Q: What does DFT-r2SCAN give for Nb4C3 (I4/mmm)?
A: The ρ(300 K) is 50.5 μΩ·cm.

Task: estimate the DFT-PBEsol result for CaAu$_{2}$Ge$_{2}$ (I4/mmm).
Answer: density of states within about 0.2 eV of the Fermi energy 0.300 states/eV per atom, isotropically averaged Drude plasma energy 5.812 eV, ab-plane unscreened plasma frequency 5.147 eV, Drude plasma energy ħω_p along the c axis 6.953 eV, (ρλ)_avg over directions 14.03 10⁻¹⁶ Ω m² and product of resistivity and electron mean free path in the ab plane 17.24 10⁻¹⁶ Ω m²

Q: What does PET-OMat-S (machine-learned potential) give for TiMoHfC$_{3}$ (P3m1)?
A: The E$_{form}$ is -0.13 eV/atom.

Q: What does DFT-r2SCAN give for Al2CrN3 (C2/m)?
A: The calculated energy gap is 1.10 eV.

Q: What does GFN1-xTB (tight binding) give for HfSi$_{5}$C$_{6}$ (R3)?
A: The hole effective mass m$_{h}$* harmonically averaged over directions is 2.922 m_e, the G$_{H}$ is 91.77 GPa, the Hill Young's modulus E$_{H}$ is 235.1 GPa, the single-crystal elastic constant C11 is 312.9 GPa and the single-crystal elastic constant C12 is 126.3 GPa.

Task: estimate the DFT-HSE06 result for CaAgSb (F-43m).
Answer: volume 26.3 A^3/atom
As measured, CaAgSb (Pnma) has a volume of 24.75 Å³/atom (diffraction).

Task: estimate the MACE-MPA-0+D3(BJ) (machine-learned potential) result for Sb$_{4}$Se$_{3}$ (R-3m).
Answer: frequency of the lowest Γ-point optical mode (negative values denote imaginary frequencies) 42.36 1/cm

Task: estimate the PBEsol+DMFT result for L21 TiCo$_{2}$Al (+3.6% (001) biaxial strain, out-of-plane dimension fixed).
Answer: largest long-lived d-shell local moment in the paramagnetic state 0.407 μB, largest instantaneous d-shell moment m$_{inst}$ 1.584 μB and quasiparticle mass enhancement 1.823

Q: What does DFT-PBEsol give for Ba$_{3}$Cu$_{2}$Cd$_{2}$As$_{4}$ (P-3m1)?
A: The E$_{form}$ is -0.70 eV/atom.

Q: What does DFT-HSE06 give for CsBC (P-6m2)?
A: The density of states within about 0.2 eV of the Fermi energy is 0.028 states/eV per atom.

Task: estimate the PET-OMAD-S (machine-learned potential) result for Ga5PSb4 (R3m).
Answer: volume 26.7 A^3/atom

Q: What does r2SCAN+D3(BJ) give for Bi3AsS3Te3 (Pm)?
A: The conduction-band effective mass is 0.36 m_e.

Task: estimate the DFT-r2SCAN result for MgCdTeS (Pm).
Answer: frequency of the lowest Γ-point optical mode (negative values denote imaginary frequencies) 26.10 1/cm

Q: What does PET-OMat-S (machine-learned potential) give for NbVNi2 (Imma)?
A: The polycrystalline transverse sound velocity is 2.478 km s⁻¹ and the θ$_{D}$^el is 350.2 K.

Q: What does DFT-r2SCAN give for Mo$_{3}$In (Cmmm)?
A: The calculated energy gap is 0.00 eV.

Task: estimate the DFT-r2SCAN result for Pt$_{4}$I$_{3}$Br$_{5}$ (P1).
Answer: ε$_{s}$ 7.1

Task: estimate the r2SCAN+D3(BJ) result for PtS2 (P63mc) (+1.6% biaxial strain in the (0001) plane, other dimensions held).
Answer: calculated energy gap 1.00 eV
Experimentally, unstrained PtS2 (P-3m1) has a band gap of 0.95 eV.

Q: What does HSEsol give for ZrPtNiZn (I-4m2)?
A: The frequency of the lowest Γ-point optical mode (negative values denote imaginary frequencies) is 91.25 1/cm.

Q: What does DFT-r2SCAN give for HgMoF$_{6}$ (R-3m) (remark: doubtful: two programs disagree under PBEsol)?
A: The volume is 18.9 A^3/atom.

Task: estimate the MACE-MPA-0 (machine-learned potential) result for LaAuZn2 (R3m).
Answer: E$_{form}$ -0.48 eV/atom

Task: estimate the DFT-r2SCAN result for AgHg$_{2}$InS$_{4}$ (I-42m).
Answer: E$_{form}$ -0.41 eV/atom

Q: What does DFT-r2SCAN give for HfTa$_{2}$Nb$_{2}$ (C2/m)?
A: The ρ is 12.83 g cm⁻³, the avg. NN distance r$_{NN}$ is 2.844 Å, the a is 13.81 Å, the unit-cell parameter b is 4.687 Å, the c-axis length is 2.934 Å and the lattice angle β of the conventional cell is 98.04 degrees.

Q: What does PBEsol+D3(BJ) give for Sr$_{6}$SnSiO$_{2}$ (Fm-3m)?
A: The volume is 24.8 A^3/atom.

Task: estimate the DFT-r2SCAN result for Ba$_{3}$In$_{2}$O$_{6}$ (I4/mmm) ([110], [001] shear strain component = +1.5%) (remark: without LO-TO splitting).
Answer: top zone-centre optical mode 567 1/cm